Computed values

InGa5P6 [Pmm2], V_P[0] center (site 1 of 4), 24 atoms/cell by r2SCAN0 => theoretical HOMO-LUMO gap 0.000 eV
(010)-oriented Nb2Te3 surface [P21/m], 5.4 Å thin film by r2SCAN meta-GGA => CBM depth below vacuum 4.52 eV
MgCu2 [P63/mmc] by r2SCAN+D3(BJ)-ATM => formation energy from the elements -0.12 eV atom⁻¹ [measured: MgCu2 (Fd-3m): formation enthalpy -38.09 kJ/mol (calorimetry)]
anti-ReO3-type sodium nitride, O_N center, 1/8 substitution by rMS-RPBEl => ΔE_sub -4.58 eV
Ti4NiAl7 [Immm], neutral Ti vacancy (next to 10 Al and 2 Ti), 36-atom cell by r2SCAN meta-GGA => density of states within about 0.4 eV of the Fermi energy 0.565 states/eV per atom
Zr3TaTe8 [R-3m], V_Zr[0] center, 24-atom supercell, elemental reference states by HSE06+D3(BJ) (remark: doubtful: it includes the strain energy of another functional's geometry) => defect formation enthalpy ΔHf 5.35 eV
CoGe2 [I4/mcm], (101) surface, 7.5 Å film by BLYP => work function φ 4.10 eV
Ca2ScAl2Se6 [C2] by AM05 (remark: doubtful: it includes the strain energy of another functional's geometry) => energy of mixing ΔE_mix (reference states: Ca2Sc3Se6 and Ca2Al3Se6, both in space group C2/m) 7.264 meV per atom
LaScP [I4/mmm], Zr substituting for Sc, 25% Zr by r2SCAN+SOC => density of states within about 0.4 eV of the Fermi energy 1.097 states/eV per atom
(11-20)-oriented ZrNb2MoN4 surface [P3m1], 6.0 Å thin film by r2SCAN meta-GGA => density of states within about 0.2 eV of the Fermi energy 0.501 states/eV per atom
ilmenite-type MgGeO3 [R-3], Er substituting for Mg, 1 in 8 by HSE12s (remark: doubtful) => theoretical largest energy gap near the Fermi level 5.643 eV, net μ_spin per cell 2.25 μ_B, max. atomic spin moment ms 2.968 μ_B [measured: undoped MgGeO3 (Pbca): optical gap 5.68 eV (polycrystal, 295 K, diffuse reflectance)]
MnAl12 [Im-3], Au substituting for Al, 4.17% Au by DFT (PBEsol) => density of states within about 0.4 eV of the Fermi energy 0.341 states/eV per atom
SnGe [Cm] by DFT-LDA => density of states within about 0.4 eV of the Fermi energy 0.097 states/eV per atom
(110)-oriented HfTiMoNi surface [P4mm], 6.7 Å thin film by HSE06 hybrid DFT => work function φ 4.17 eV
Sr2RuGa3 [P63/mmc] by r2SCAN meta-GGA => cell volume per atom 21.6 Å³ per atom
2H-molybdenum ditelluride, Al_Mo center, 1/8 substitution by SCAN+rVV10 (remark: doubtful: the moment doesn't fit the electron count, so bands are partly filled on this k-mesh) => net μ_spin per cell 2.745 μ_B, max. atomic spin moment ms 0.737 μ_B